Calculated properties

When Cu2InGaO4 [P-3m1] is calculated with DFT (PBEsol), the theoretical electronic band gap is 0.45 eV.
We ran r2SCAN meta-GGA on AgGaS2 [P-4m2] and found that its energy difference ΔE with respect to the Pmn21 phase is -76.98 meV per atom.
We ran GLLB-SC on GeSi2N4 [P21/m] (at 5 GPa) and found that its theoretical electronic band gap is 6.03 eV.
When Ga4Mn [#229] is calculated with DFT (PBEsol), the net magnetic moment μ is 0.00 μB per atom.
When ZnSnO2 [#166] (at 12 GPa) is calculated with PBE+U, the DOS within ~0.2 eV of EF is 0.128 states/eV per atom.
We ran DFT (PBE) on ordered AlP0.25As0.75 [#38] (using the Ga4PAs3 cell parameters) and found that its directionally averaged hole effective mass (harmonic mean) is 0.250 m_0.
We ran TPSS on ordered AlP0.6Sb0.4 [#160] and found that its theoretical min. direct gap is 0.735 eV.
When Zr2ScNaO6 [#25] is calculated with DFT (PBEsol), the conduction-band effective mass is 0.78 m_0.
When ordered HgTe0.5S0.5 [#46] is calculated with DFT (PBEsol), the enthalpy of formation is 0.09 eV per atom.
We ran DFT (PBEsol) on In2AlAsSb2 [F222] (+1.5% biaxial strain in the (001) plane) and found that its longest center-to-vertex distance in the Al coordination polyhedron is 3.125 Å and its perpendicular strain ε⊥ along the (001) normal is -0.994 %.
We ran r2SCAN meta-GGA on a two-dimensional crystal of ordered ZrSe1.5S1.5 (remark: doubtful) and found that its EA is 4.76 eV.
We ran DFT (PBE) on Ge2Si [#164] and found that its minimum optical phonon frequency ω_min at the Γ point (imaginary modes negative) is 63.91 cm⁻¹.
When B1 AlN (using the TiN cell parameters) is calculated with DFT (PBEsol), the theoretical electronic band gap is 3.45 eV. When unstrained AlN (wurtzite, P63mc) is measured, the band gap is 6.1 eV (0 K).
When WPBr [#187] is calculated with PBE+D3(BJ), the enthalpy of formation is 0.12 eV per atom.
When In3P2As [Cm] is calculated with DFT (PBEsol), the unit cell dimension a is 18.30 Å, the cell parameter along the b axis is 4.210 Å, the cell parameter along the c axis is 8.423 Å, the D_calc is 5.063 g/cm³, the average nearest-neighbour interatomic distance is 2.560 Å and the angle between the a and c axes of the conventional cell is 103.3 deg.
When CaGeCl4 [#129] is calculated with optB88-vdW (remark: doubtful), the conduction-band effective mass is 0.65 m_0.
When C [#166] (uniaxially strained by +1% along [1-100]) is calculated with rev-vdW-DF2, the cell volume per atom is 9.1 Å^3/atom. In experiments on unstrained C (Fd-3m), the volume is 5.67 Å³/atom (303 K, diffraction).
When ordered Ge0.25Si0.75O2 [#12] (+1% isotropic strain within the (001) plane) is calculated with DFT (PBEsol), the conduction-band effective mass is 0.43 m_0.
We ran DFT (PBE) on Ga3Ru5 [#65] and found that its D_calc is 10.55 g/cm³, its average nearest-neighbour interatomic distance is 2.612 Å, its unit cell dimension a is 6.073 Å, its cell parameter along the b axis is 8.597 Å, its cell parameter along the c axis is 4.307 Å and its avg. NN distance at the Ru site (12 neighbors) is 2.765 Å.
When ZnCuO2 [#156] is calculated with DFT (PBE), the enthalpy of formation is -0.87 eV per atom.
We ran DFT (PBE) on SnSi7C8 [P3m1] (+1.5% shear strain between [0001] and [1-100]) and found that its theoretical electronic band gap is 0.82 eV.
We ran DFT (PBEsol) on ordered CsCl0.5Br0.5 [#12] (+1.6% isotropic strain within the (001) plane) and found that its cell volume per atom is 44.4 Å^3/atom.
We ran PET-OMAD-S (machine-learned potential) on TiWO4 [#65] and found that its cell volume per atom is 10.7 Å^3/atom.
When ZrHfSr2O6 [#51] is calculated with HSE06@PBE, the theoretical electronic band gap is 5.67 eV.